Simulation summary

DFT (r2SCAN) run on Cd5SSeTe3 (R3m) finished: volume = 32 Å³ per atom
r²SCAN+SOC run on V4MoAl (P4/mmm) finished: volume = 14 Å³ per atom
DFT-PBEsol run on ScNbCo4 (F-43m), +1% biaxial strain in the (110) plane finished: volume = 13 Å³ per atom
DFT (LDA) run on CsRbAu2 (P4/mmm) finished: volume = 32 Å³ per atom
GAM run on LaIrCu (P-6m2, No. 187) (remark: doubtful: it relaxed to a cell whose proportions differ from the given one's by over 8%) finished: volume = 22 Å³ per atom
hybrid DFT (HSE06) run on orthorhombic tungsten diphosphide, +2% biaxial strain parallel to (001) finished: volume = 15 Å³ per atom [measured: unstrained WP2 (Cmc21): volume = 14.64 Å³/atom (diffraction)]
PBEsol+D3(BJ) run on Ba2InO3Br (P4/nmm, No. 129) finished: volume = 19 Å³ per atom
PET-MAD-S 1.6 (machine-learned potential) run on Cd5SSe3Te (R3m, No. 160), +1.2% uniaxial deformation along [11-20] finished: volume = 29 Å³ per atom
r²SCAN+D3(BJ)-ATM run on Zn2ScIn3O8 (R-3m, No. 166) finished: volume = 12 Å³ per atom
hybrid DFT (HSE06) run on RuWN (Imma, No. 74) finished: volume = 12 Å³ per atom
DFT-PBEsol run on Pt2Ga2Al (P-3m1) finished: volume = 16 Å³ per atom
DFT (r2SCAN) run on CdHgSTe (R3m, No. 160), -2.4% biaxial strain parallel to (10-10) finished: volume = 30 Å³ per atom